With DFT-PBEsol, we obtain for HfTaC2 (R-3m, No. 166) a Fermi-level density of states of 0.283 states/eV per atom and an average Fermi velocity of 8.000 10⁵ m/s.
With MACE-MPA-0 (machine-learned potential), we obtain for CaGe2 (I4/mmm, No. 139) a volume of 22.4 A^3/atom.
With PET-OMat-S+D3(BJ) (machine-learned potential), we obtain for ordered AlSe0.5S0.5 (P-6m2, No. 187) (remark: without LO-TO splitting) a highest phonon wavenumber at q = 0 (without LO–TO splitting) of 470 cm^-1.
Calculations on ordered Sn0.5Si0.5O2 (P2, No. 3) (+1.5% uniaxial strain along [100]) with DFT-r2SCAN yield a directionally averaged hole effective mass (harmonic mean) of 5.655 m_0.
With AM05, we obtain for Mn2SiO4 (Fd-3m) (remark: not the ground state) a highest spin moment of any atom of 4.434 μ_B. When Mn2SiO4 (orthorhombic, Pnma) is measured, the ordered moment is 5 μB (for Mn, 4.2 K).
With DFT-PBEsol, we obtain for CoNi7Ge4Si4 (Pm, No. 6) (+2% biaxial strain in the (010) plane) a volume of 12.5 A^3/atom.
With DFT-r2SCAN, we obtain for L12 MnNi3 (Pm-3m, No. 221) a volume of 11.2 A^3/atom. Experimentally, it has a volume of 11.60 Å³/atom (diffraction).
With DFT-PBEsol, we obtain for HfV3O8 (Pmmm) (+4.5% biaxial strain in the (001) plane) a longest V bond length in the first coordination shell of 2.121 Å and an out-of-plane strain normal to (001) of -1.829 %.
With HSE06@PBE, we obtain for In4TeSeS2 (P3m1, No. 156) a calculated lowest direct band-gap energy E_dir of 0.715 eV.
With DFT-PBEsol, we obtain for ZrV3N4 (Pm-3m) an average DOS within approximately ±0.2 eV of the Fermi level of 0.825 states/eV per atom, an arithmetic mean of the Voigt and Reuss shear moduli of 173.3 GPa, a Young's modulus (Voigt–Reuss–Hill average) of 437.8 GPa, an elastic constant C12 of 135.9 GPa, an elastic constant C44 of 132.2 GPa and a νH of 0.263.
Calculations on cubic CsCdCl3 (Pm-3m, No. 221) (+3% biaxial strain in the (001) plane) with r2SCAN+D3(BJ) yield a calculated lowest direct band-gap energy E_dir of 2.853 eV. Measurements on unstrained CsCdCl3 (P63/mmc) find an optical gap of 4.75 eV (optical absorption).
Calculations on In3PAsSb (Imm2) with AM05 yield a volume of 29.9 A^3/atom.
Calculations on SiO2 (P3_121, No. 152) (at 5 GPa) with DFT-PBE yield a ΔH relative to P6222 of -37.74 meV/atom.
With DFT (LDA), we obtain for HfSi7C8 (P3m1, No. 156) an E_f of -0.18 eV per atom.
Calculations on Na2NiO2 (Immm, No. 71) (+2% uniaxial strain along [100]) with B3LYP yield a calculated band gap of 3.65 eV.
With DFT-PBEsol, we obtain for ordered ZnS0.5Te0.5 (R3m, No. 160) (+0.8% biaxial strain in the (0001) plane) an electron band mass of 0.11 m_0.
Calculations on In4AsN3 (P-43m) (+0.75% uniaxial strain along [111]) with PET-MAD-S 1.6 (machine-learned potential) (remark: without LO-TO splitting) yield a highest phonon wavenumber at q = 0 (without LO–TO splitting) of 475 cm^-1.
Calculations on Ni2AsBr (P-6m2) (at 10 GPa) with DFT (LDA) yield an average DOS within approximately ±0.2 eV of the Fermi level of 0.536 states/eV per atom and an average Fermi velocity of 4.168 10⁵ m/s.
Calculations on ordered In0.5Sc0.5N (P3m1, No. 156) (+1% biaxial strain in the (0001) plane) with DFT-PBEsol yield a unit-cell edge length a of 3.571 Å, a unit-cell parameter c of 5.383 Å, a crystallographic density Dx of 5.246 g cm⁻³, a mean nearest-neighbor separation of 2.116 Å, a shortest center-to-vertex distance in the N coordination polyhedron of 2.096 Å and a longest N bond length in the first coordination shell of 2.183 Å.
With DFT-PBE, we obtain for ordered Sn0.6Ge0.4 (P4/mbm, No. 127) (+1% uniaxial strain along [110]) an average DOS within approximately ±0.2 eV of the Fermi level of 0.494 states/eV per atom.
Calculations on InCuO (Pma2, No. 28) with PBE+U yield an average DOS within approximately ±0.4 eV of the Fermi level of 0.152 states/eV per atom.
With DFT-PBE, we obtain for WMo3S3Se5 (P3m1) (+3% shear strain between [0001] and [1-100]) a calculated band gap of 0.29 eV.
Calculations on Mn2RhPd (P4/mmm) with PET-OMat-S (machine-learned potential) (remark: not the ground state) yield an incompressibility of 127 GPa.
Calculations on In2HfTaSi2 (P-3m1, No. 164) with DFT-PBE yield a crystallographic density Dx of 9.570 g cm⁻³, a mean nearest-neighbor separation of 2.742 Å, a unit-cell edge length a of 4.796 Å, a unit-cell parameter c of 5.621 Å and a mean distance between the tantalum site and the 14 closest atoms of 3.044 Å.
Calculations on Pt6GeSi2 (P-62m) (+2% biaxial strain in the (0001) plane) with PW91 yield an average DOS within approximately ±0.2 eV of the Fermi level of 0.205 states/eV per atom.
With EAM (force field), we obtain for ordered W0.5Mo0.5Co3 (P-6m2, No. 187) (+1% biaxial strain in the (0001) plane) a volume of 12.3 A^3/atom.
With DFT-PBEsol, we obtain for ScTaH2 (Pmmm, No. 47) (+1.5% biaxial strain in the (001) plane) an average DOS within approximately ±0.2 eV of the Fermi level of 0.409 states/eV per atom, an average Fermi velocity of 3.477 10⁵ m/s, an E(ε) − E(0) of 3.275 meV/atom and an average in-plane stress (σxx + σyy)/2 (tensile > 0) of 2.993 GPa.
Calculations on Pd2Ni2GeSi3 (Pm, No. 6) (+3% shear strain between [010] and [100]) with DFT-PBE yield a calculated band gap of 0.00 eV.
Calculations on Ir2RhNiAl4 (P4mm) (+2.25% biaxial strain in the (001) plane) with SevenNet-0 (machine-learned potential) yield a volume of 13.5 A^3/atom.
With DFT (LDA), we obtain for Hf2MoTiO8 (Pmm2, No. 25) a net magnetic moment μ of 0.16 μB per atom.
With DFT-PBEsol, we obtain for Ag2CdSiSe4 (I-4) a crystallographic density Dx of 5.573 g cm⁻³, a mean nearest-neighbor separation of 2.421 Å, a unit-cell edge length a of 5.936 Å, a unit-cell parameter c of 11.37 Å and a mean distance between the silver site and the 4 closest atoms of 2.615 Å.
Calculations on a nanosheet of NbMoS3Se (+1% biaxial strain in its plane) with AM05 yield an average DOS within approximately ±0.2 eV of the Fermi level of 0.538 states/eV per atom.